First-principles data

formula & space group & case & theory & volume [A^3/atom] & experiment \\
\hline
CdPb3SSe3 & Immm & ordered Imm2 structure with 42% unlike-atom pairs & SevenNet-l3i5 (machine-learned potential) & 27.9 & - \\
Co2CuAl3 & P4/mmm & under biaxial strain of +1.5% in the (100) plane & DFT-PBEsol & 12.0 & - \\
Ir8Ni3 & C2/m & -0.75% [001] uniaxial strain & DFT-r2SCAN & 13.3 & - \\
CaLa2PbO6 & R-3 & - & DFT-HSE06 & 15.5 & - \\
Li3NbO4 & P2/c & - & DFT-r2SCAN & 9.2 & Li3NbO4 (C2/m): volume 9.39 Å³/atom (20 K, diffraction) \\
CuFeBr2I2 & P1 & - & DFT-r2SCAN & 33.7 & - \\
Ru9Ir & P-6m2 & - & BEEF-vdW & 14.0 & - \\
WNi3 & P63/mmc & under biaxial strain of +3.6% in the (11-20) plane & MEAM (force field) & 12.3 & - \\